cubic indium phosphide (F-43m) | DFT-LDA (remark: without LO-TO splitting) | ω_max(Γ) 304 1/cm; vs experimental value: highest zone-centre phonon = 304 cm⁻¹ (at room temperature, by Raman scattering, on a single crystal)
Sr2NbTiO6 (I4/m) | GGA-PBEsol | formation energy per atom -3.14 eV/atom